Li₂Nb₂S₇Sr (I4/mmm) | MACE-MPA-0 (machine-learned potential) | volume per atom 20.4 A^3/atom
CuNaS (P4/nmm), lattice fixed to that of NaCuSe | DFT-PBEsol | ⟨d_NN⟩ 2.621 Å | average of the 4 shortest interatomic distances from the S site 2.441 Å
MgN₂Sn (P3m1), (11-20) biaxial strain, ε_∥ = +1.6%, ε_⊥ = 0 | DFT-PBE | ⟨d_NN⟩ 2.080 Å | minimum first-shell coordination distance d_min of N 2.022 Å | distance from nitrogen to the furthest atom in its first coordination sphere 2.207 Å
HfS₂Se₂V, two-dimensional (2D) nanosheet, +2% uniaxial strain along the shortest lattice vector | PW91 (remark: doubtful) | work function 5.47 eV
LiO₄Re (Fd-3m) | DFT-PBEsol | volume per atom 13.8 A^3/atom; vs expt.: LiO4Re (P-1): volume 14.47 Å³/atom (diffraction)
S₃SeTiW (P3m1), (0001) biaxial strain, ε_∥ = +1.5%, ε_⊥ = 0 | DFT-PBE (remark: doubtful) | density of states within about 0.2 eV of the Fermi energy 0.268 states/eV per atom
AlAs₃Ga₂ (Imm2) | PBE+D3(BJ) | volume per atom 23.1 A^3/atom
Ag₂Mg (Cmcm) | DFT (r2SCAN) (remark: doubtful: it includes the strain energy of another functional's geometry) | formation energy from the elements -0.15 eV atom⁻¹
InGaSb2 (P3m1) | DFT-PBEsol | volume per atom 31.6 A^3/atom
L10 FeNi, [110], [001] shear strain component = +5.4% | WC | density of states within about 0.2 eV of the Fermi energy 0.655 states/eV per atom | average Fermi velocity 4.469 10⁵ m/s | near-E_F spin polarization -28.36 % | max. atomic spin moment m_s 2.517 μ_B | energy difference ΔE with respect to the unstrained lattice 14.31 meV per atom | shear stress component 7.650 GPa; vs expt.: unstrained FeNi (alloy, Fm-3m): ordered moment 2.6 μB (for Fe, neutron diffuse scattering)
Cs2CuLaCl6 (Fm-3m), at 2 GPa | PBE+D3 | volume per atom 28.9 A^3/atom
wurtzite AlP (P63mc), +2% biaxial strain in the (0001) plane, other dimensions held | DFT-PBE (remark: without LO-TO splitting) | top zone-centre optical mode 410 cm⁻¹